DFT results

compound	space group	system	measured	functional	remark	result
orthorhombic LaY$_2$Zn$_6$Al$_6$	No. 69	-	-	DFT (PBEsol)	-	formation energy from the elements -0.44 eV atom⁻¹
triclinic C$_6$H$_6$N$_2$O$_2$Te	No. 2	+2% (001) biaxial strain	-	rVV10	-	volume 11.7 Å^3/atom
triclinic C$_{14}$H$_8$Hg$_2$I$_4$S$_6$	No. 2	+0.75% (001) biaxial strain	unstrained C14H8Hg2I4S6 (P-1): volume = 17.91 Å³/atom (100 K, diffraction)	HSE06+D3	-	volume 19.1 Å^3/atom
monoclinic Ca$_2$BiNbO$_6$	No. 12	uniaxial [010] strain of -1%	-	hybrid DFT (HSE06)	-	calculated E$_g$^dir 3.148 eV; harmonic mean of the directional hole effective masses 0.519 mₑ; energy relative to the unstrained structure 0.808 meV/atom; uniaxial stress (+ tensile, − compressive) -1.652 GPa
ScCuNiGe2	I-4m2	-	-	DFT (PBEsol)	-	DOS within ~0.2 eV of E$_F$ 0.417 states/eV per atom
trigonal Cr$_2$NbTe$_6$	No. 162	-	-	hybrid DFT (HSE06)	not the ground state	calculated E$_g$ 0.00 eV
orthorhombic Fe$_5$Ni$_6$Al	No. 71	-	-	DFT (PBEsol)	-	compression modulus 206 GPa
monoclinic Pb$_4$Sn$_3$S$_6$Se	No. 8	uniaxial [010] strain of +1%	-	DFT (r2SCAN)	-	energy relative to the unstrained structure 0.465 meV/atom; uniaxial stress (+ tensile, − compressive) 0.594 GPa
NaAgBaFeV2O8	P3m1	-	-	hybrid DFT (HSE06)	-	length of lattice vector a 5.527 Å; unit cell dimension c 6.953 Å; density 5.000 g/cm^3; mean nearest-neighbour distance 1.884 Å
tetragonal Ca$_5$Bi$_2$O$_2$	No. 123	biaxially strained by +3.6% in the (001) plane, cell otherwise fixed	-	SOGGA11	-	median optical excitation energy 3.689 eV; energy relative to the unstrained structure 18.35 meV/atom; average in-plane stress (tensile positive) 3.273 GPa
orthorhombic OsCl$_4$	No. 65	+2% (001) biaxial strain	-	r2SCAN+rVV10	-	maximum local spin moment 1.417 μB
Gd2PdAl4Si2	I4/mmm	-	-	PET-OMat-S (machine-learned potential)	-	formation energy from the elements -0.65 eV atom⁻¹
tetragonal BaAl$_4$	No. 139	+1.5% (001) biaxial strain	-	PET-OMAD-S (machine-learned potential)	without LO-TO splitting	top zone-centre optical mode 313 cm⁻¹
orthorhombic Ag$_2$SnS$_2$Te	No. 44	-	-	PBEsol+D3(BJ)-ATM	-	volume 25.4 Å^3/atom
orthorhombic Sr$_2$Mg$_2$SiGe	No. 26	-	-	DFT (r2SCAN)	doubtful: two programs disagree under PBEsol	b lattice parameter 8.492 Å
B2 MgO	-	at a pressure of 16 GPa	MgO (Fm-3m) at ambient pressure: volume = 9.34 Å³/atom (300 K, diffraction)	hybrid DFT (HSE06)	-	volume 8.3 Å^3/atom